1. NaInF4 (No. 166): GGA-PBE mean atomic volume 13.6 Å^3/atom
2. CoPt3Ni2 (No. 12), +1.5% (001) biaxial strain: SevenNet-l3i5 (machine-learned potential) mean atomic volume 13.7 Å^3/atom
3. SnPbO3 (No. 38), -2.4% (001) biaxial strain: CHGNet 0.3.0 (machine-learned potential) mean atomic volume 14.0 Å^3/atom; vs measured: unstrained SnPbO3 (Fd-3m): volume = 15.39 Å³/atom (diffraction)
4. Hf2GeSiO8 (No. 82): GGA-PBEsol mean atomic volume 9.9 Å^3/atom
5. NiAl2 (No. 225): GGA-PBEsol mean atomic volume 14.9 Å^3/atom
6. LiAlCl4 (No. 115): revPBE+D3(BJ) mean atomic volume 19.4 Å^3/atom; vs measured: LiAlCl4 (P21/c): volume = 24.63 Å³/atom (diffraction)
7. InLiH2F2 (No. 160), at 2 gigapascals: PET-OMAD-S (machine-learned potential) mean atomic volume 10.6 Å^3/atom
8. TiTaO4 (Cmc21): GGA-PBEsol mean atomic volume 12.2 Å^3/atom